Computed values

[PBEsol] rhombohedral CuVN₂ (R-3m) (remark: without LO-TO splitting): top zone-centre optical mode = 589 cm^-1
[r2SCAN+D3(BJ)] trigonal ZrAs₂O₆F₂ (P-3m1) (remark: without LO-TO splitting): top zone-centre optical mode = 1021 cm^-1
[PBEsol] VMo (P4/nmm) (remark: without LO-TO splitting): top zone-centre optical mode = 325 cm^-1
[r²SCAN] ringwoodite (Mg₂SiO₄) (remark: without LO-TO splitting): top zone-centre optical mode = 833 cm^-1 [observed: highest zone-centre phonon = 837 cm⁻¹ (spinel, powder, micro-Raman)]
[MACE-MPA-0 (machine-learned potential)] orthorhombic W₂NbC₂Si (Amm2) (remark: without LO-TO splitting): top zone-centre optical mode = 521 cm^-1
[PBEsol] orthorhombic Cd₄SnS₃Se₂ (Imm2) (remark: without LO-TO splitting): top zone-centre optical mode = 231 cm^-1
[HSE06] monoclinic AgSbS (C2/m), under an applied pressure of 3 GPa (remark: without LO-TO splitting): top zone-centre optical mode = 310 cm^-1
[PBEsol] Li2ZrF6 (P-31m) (remark: without LO-TO splitting): top zone-centre optical mode = 574 cm^-1